First-principles data

Q: What does r2SCAN give for Cu₂AlBS₄ (space group Aem2)?
A: The photon energy at which the absorption coefficient reaches 10 μm⁻¹ is 2.708 eV, the reflectance R at λ = 589 nm is 26.06 %, the RI at 589 nm is 3.084, the k (589 nm) is 0.057, the RI at 193 nm is 2.846 and the k (193 nm) is 1.322.

Task: estimate the MS2 result for Sr2TaO4 (space group I4/mmm) (+3% uniaxial strain along [100]).
Answer: D(E) averaged from about 0.2 eV below to about 0.2 eV above EF 0.365 states/eV per atom

Task: estimate the GFN1-xTB (tight binding) result for Bi₄Te₄SeS (space group P2/m) (-1.5% [010] uniaxial strain) (remark: doubtful: it relaxed to a cell whose proportions differ from the given one's by over 8%).
Answer: strain energy Es 0.663 meV per atom and uniaxial stress (+ tensile, − compressive) -0.509 GPa

Task: estimate the HSE06 result for SrZrSO₆ (space group P312).
Answer: volume per atom 13 Å³ per atom

Task: estimate the r²SCAN+D3(BJ) result for CS₁₄ (space group R3̄m) (P = 4.5 GPa).
Answer: volume per atom 21 Å³ per atom
When CS14 (R-3m) at ambient pressure is measured, the volume is 25.30 Å³/atom (diffraction).

Q: What does PBEsol give for TiMoCo4Ag2 (space group P-4m2)?
A: The enthalpy of formation is 0.2 eV atom⁻¹.

Task: estimate the r2SCAN result for Li3SeH (space group Pm-3m) (+1% biaxial strain in the (111) plane).
Answer: volume per atom 12 Å³ per atom

Task: estimate the mBEEF result for CrAg₃ (space group I4/mmm) (remark: doubtful: it includes the strain energy of another functional's geometry).
Answer: enthalpy of formation 0.1 eV atom⁻¹

Task: estimate the r2SCAN result for GeSi₁₃ (space group Cm) (+0.8% [010] uniaxial strain).
Answer: volume per atom 20 Å³ per atom

Task: estimate the optPBE-vdW result for MoCr₄Al (space group F4̄3m).
Answer: D(E) averaged from about 0.2 eV below to about 0.2 eV above EF 0.647 states/eV per atom

Q: What does vdW-DF3-opt2 give for Hf₂Rh₆C (space group Fm3̄m)?
A: The volume per atom is 14 Å³ per atom.

Q: What does PBEsol give for Sc₂MnCuSn₄ (space group Amm2) (at the lattice parameters of Sc₂MnCuGa₄)?
A: The D(E) averaged from about 0.2 eV below to about 0.2 eV above EF is 0.439 states/eV per atom.

Q: What does LDA give for hexagonal Ge₂Bi₂Te₅ ((0001) in-plane biaxial strain of -2.4%, no out-of-plane cell relaxation)?
A: The theoretical direct band gap is 0.599 eV.

Task: estimate the MACE-MPA-0+D3(BJ) (machine-learned potential) result for Th₂NAsO (space group P2/m).
Answer: total energy with respect to the P3m1-ordered phase 2.996 meV per atom

Task: estimate the r2SCAN result for Ti₂Al₃Ru₃ (space group R3̄m).
Answer: C33 317.5 GPa, C44 69.35 GPa, ν_VRH 0.320, polycrystalline longitudinal elastic wave velocity vl 6.221 km/s, S-wave velocity of the polycrystalline material 3.202 km/s and θD from elastic constants 435.9 K

Q: What does rSCAN give for CsCl-type CoSi (space group Pm-3m) (+0.8% uniaxial strain along [001])?
A: The total magnetic moment per atom is 0.5 μB per atom.

Q: What does HSE06 give for triclinic Mg₂V₂O₇ ((001) in-plane biaxial strain of -1.5%)?
A: The a-axis length is 4.847 Å, the b is 5.346 Å, the length of lattice vector c is 10.82 Å, the theoretical density is 3.296 g/cm^3, the mean NN distance is 1.738 Å and the minimum first-shell coordination distance d_min of O is 1.613 Å.
In experiments on Mg2V2O7 (P-1), a = 4.928, b = 5.416, c = 10.67 Å (powder X-ray diffraction, on the paper's own axes). In experiments on unstrained Mg2V2O7 (triclinic, P-1), the density is 3.1 g/cm³.

Task: estimate the MACE-MPA-0 (machine-learned potential) result for Mo17O47 (space group P2/m) (remark: without LO-TO splitting).
Answer: highest-frequency Γ mode without LO–TO splitting 788 cm^-1

Task: estimate the PBEsol result for BiOF (space group R-3m).
Answer: theoretical density 8.824 g/cm^3, mean NN distance 2.325 Å, a-axis length 3.967 Å, length of lattice vector c 20.21 Å and mean bond length between the Bi site and its 8 nearest neighbours 2.465 Å
Experiment gives BiOF (zavaritskite, P4/nmm) a density of 9 g/cm³ (measured specific gravity).

Task: estimate the r2SCAN result for Cd2WMoN4 (space group P-6m2) (on the lattice of Zn2WMoN4).
Answer: theoretical band gap 0.2 eV

Task: estimate the PBEsol result for Sn₄GeTe₅ (space group I4/mmm) (-1.5% [001] uniaxial strain).
Answer: volume per atom 30 Å³ per atom

Q: What does LDA give for SiS₂ (space group P4₂/nmc)?
A: The volume per atom is 20 Å³ per atom.
Experiment gives SiS2 (I-42d) a volume of 21.34 Å³/atom (diffraction).

Q: What does r2SCAN give for AgBiSiSe4 (space group P1) (remark: doubtful)?
A: The hole effective mass mh* harmonically averaged over directions is 0.985 m0.

Q: What does PET-MAD-S 1.6 (machine-learned potential) give for Li₂ZnSiS₄ (space group I4̄)?
A: The volume per atom is 19 Å³ per atom.